DFT results

crystal  symmetry  system  theory  result  experiment
BaMgAg2V2O8  P-3  -  SCAN  calculated direct gap E_g,dir 3.354 eV  -
carbonyl sulphide  R3m  -  HSE06+D3  calculated direct gap E_g,dir 6.373 eV  -
C12H16CdN2O8  C2/m  at 4.5 GPa  HSE06+D3(BJ)  calculated direct gap E_g,dir 4.582 eV; reciprocal of the direction-averaged inverse hole effective mass 2.478 m_0  -
C7H9N  Fdd2  -  HSE06+D3(BJ)  calculated direct gap E_g,dir 5.266 eV  -
hafnium zirconium tin sulfide (Hf2ZrSnS8)  P1  under 0.5 GPa pressure  HSE06+D3(BJ)  calculated direct gap E_g,dir 1.594 eV  -
silver metaniobate  R-3  -  r2SCANh  calculated direct gap E_g,dir 3.597 eV  AgNbO3 (Pbcm): optical gap = 2.8 eV (roughly, at an unstated temperature, by optical absorption, on a polycrystal)
copper zinc tin sulphide  I-4  -  HSE  calculated direct gap E_g,dir 1.485 eV; reciprocal of the direction-averaged inverse hole effective mass 0.435 m_0  -
sodium barium cobalt hydride (NaBaCoH6)  F-43m  -  DFT-LDA  calculated direct gap E_g,dir 1.781 eV  -